First-principles data

At the MACE-MPA-0 (machine-learned potential) level, HfZrGeSi (P4/mmm) shows a volume of 19.7 Å^3/atom.

At the PET-OMAD-S (machine-learned potential) level, cadmium dolomite (CdMgC₂O₆) shows a volume of 10.3 Å^3/atom. Experimentally, it has a volume of 10.30 Å³/atom (diffraction).

At the DFT (r2SCAN) level, PtAu (P4/mmm) shows a volume of 16.3 Å^3/atom.

At the PET-OMAD-S (machine-learned potential) level, BeH₂ (P4₂/mnm) shows a volume of 5.6 Å^3/atom. In the lab, BeH2 (Ibam) shows a volume of 8.09 Å³/atom (diffraction).

At the DFT-PBEsol level, CdZnTe2 (P-4m2) shows a volume of 31.0 Å^3/atom.

At the PBE+D3(BJ) level, SiC (P3m1) (-0.75% (0001) biaxial strain) shows a volume of 10.5 Å^3/atom. Experiment gives unstrained SiC (R3m) a volume of 10.36 Å³/atom (diffraction).

According to DFT-PBEsol, VMoC (I-4m2) has a volume of 11.6 Å^3/atom.

According to DFT (r2SCAN), HfZrCSi (P4/mmm) has a volume of 16.1 Å^3/atom.

According to PET-OMAD-S (machine-learned potential), cubic BAs (F-43m) (at 12 GPa) has a volume of 12.6 Å^3/atom. In the lab, BAs (F-43m) at ambient pressure shows a volume of 13.63 Å³/atom (diffraction).

At the RPBE level, ordered Sc₀.₅Ga₀.₅N (R-3m) (-0.5% (0001) biaxial strain) shows a volume of 10.8 Å^3/atom.

According to DFT (LDA), CaF₂ (Fm-3m) (+1.5% (001) biaxial strain) has a volume of 13.2 Å^3/atom. As measured, unstrained CaF2 (Fm-3m) has a volume of 13.59 Å³/atom (diffraction).

According to PET-OMat-S (machine-learned potential), GaBP₂ (P3m1) (+2.4% (0001) biaxial strain) has a volume of 16.7 Å^3/atom.

At the PET-OMAD-S+D3(BJ) (machine-learned potential) level, SnGeO4 (I-4m2) (-4.5% biaxial strain in the (100) plane) shows a volume of 11.3 Å^3/atom.

At the DFT-PBEsol level, B2 MgLa shows a volume of 29.8 Å^3/atom. In the lab, MgLa (Pm-3m) shows a volume of 31.17 Å³/atom (diffraction).

According to PET-OMAD-S (machine-learned potential), H-phase Ti₂AlN has a volume of 12.9 Å^3/atom.

According to DFT-PBE, LaRu₂Si₂ (I4/mmm) has a volume of 18.1 Å^3/atom.